Computed values

SnGeSi6 in #8, Cm chemical order, 50% hetero-pairs by LDA → calculated E_gap 0.17 eV
K2Na2H4SeS3 in #8, [100]–[010] shear strain: +6.75% by LDA → calculated E_gap 2.55 eV
1T-tin diselenide in #164 by GW (G₀W₀@PBE) → calculated E_gap 0.73 eV; vs lab value: band gap = 1.0 eV
full-Heusler Co2MnGa, pressurized to 4 GPa by PBE → calculated E_gap 0.00 eV; vs lab value: Co2MnGa (L2_1 full Heusler, Fm-3m) at ambient pressure: band gap = 0 eV (metallic, no gap)
Gd2CF2 in #164 by HSE06 → calculated E_gap 1.41 eV
magnesium silicon nitride (MgSiN2) in #160, in the MgGeN2 lattice by HSE03 → calculated E_gap 2.23 eV; vs lab value: unstrained MgSiN2 (Pna21): band gap = 5.6 eV (X-ray emission and absorption)
indium (In) in #221 by revPBE → calculated E_gap 0.00 eV; vs lab value: In (I4/mmm): band gap = 0 eV (a metal, no gap)
A-gadolinium oxide by PBEsol0 (remark: doubtful: the step to a band edge, which was taken from another method's bands, may not hold here) → calculated E_gap 6.23 eV; vs lab value: Gd2O3 (cubic, Ia-3): band gap = 5.4 eV
B20 CoSi in P213 by B3LYP → calculated E_gap 0.59 eV
Sc2AlN3 in I4/mmm, -1.2% biaxial strain in the (110) plane by LDA → calculated E_gap 0.00 eV
Ca3NSb in #221 by PBE → calculated E_gap 0.46 eV
rock-salt CsCl in Fm-3m, -0.5% uniaxial strain along [111] by GW (G₀W₀@PBE) → calculated E_gap 7.59 eV; vs lab value: unstrained CsCl (Pm-3m): band gap = 8.4 eV (approximate, exciton absorption not clearly separated, optical absorption)